Computed values

Calculations on monoclinic zinc tungsten oxide with DFT-HSE06 yield a theoretical band-gap energy of 4.53 eV. Calculations on Ti3Al (I4/mmm) with r2SCAN+D3(BJ)-ATM yield an atomic volume of 16.4 Å³/atom. When Ti3Al (P63/mmc) is measured, the volume is 16.72 Å³/atom (300 K, diffraction). Calculations on Pt1 S2 Se1 Sn1 (C2/m, monoclinic) ((010) biaxial strain, ε = -1.5%) with optB88-vdW yield a theoretical band-gap energy of 0.84 eV. With SevenNet-l3i5 (machine-learned potential), we obtain for O1 Te1 Y1 (Cmce, orthorhombic) (remark: without LO-TO splitting) a highest Γ-point phonon frequency of 419 1/cm. Calculations on CsRb2K3TeS2Se3 (P1) with DFT (LDA) (remark: doubtful: it includes the strain energy of another functional's geometry) yield an E_form of -0.93 eV per atom. Calculations on Mo1 V1 (P4/mmm, tetragonal) (superlattice with 3/3 periodicity) with DFT-PBEsol yield a compression modulus of 238 GPa. Calculations on BeZn4Se2Te3 (Cm) (at 3 GPa) with N12 yield an atomic volume of 23.3 Å³/atom. Calculations on Ge3 Sb2 Se2 Te4 (R3m, rhombohedral) with r2SCAN+rVV10 yield an E_form of -0.09 eV per atom. Calculations on WCu4 (I4/m) with DFT-r2SCAN yield an atomic volume of 12.4 Å³/atom. With DFT-r2SCAN, we obtain for Al2 Ga1 In1 P2 Sb2 (Pm, monoclinic) an atomic volume of 25.9 Å³/atom. Calculations on orthorhombic zinc monoarsenide (-2.4% axial strain in the [010] direction) with DFT-r2SCAN yield a length of lattice vector a of 5.722 Å, a unit-cell edge length b of 7.067 Å, a c-axis length of 7.597 Å, a ρ_calc of 6.067 g/cm^3, a nearest-neighbor distance averaged over all atoms of 2.434 Å and a smallest first-neighbour distance of arsenic of 2.423 Å. Measurements on ZnAs (Pbca) find a = 5.677, b = 7.28, c = 7.559 Å (X-ray diffraction, on the paper's own axes). Calculations on B2 CoGa (Pm-3m) with DFT-PBEsol yield an E_form of -0.32 eV per atom. In experiments on it, the formation enthalpy is -71 kJ/mol (B2).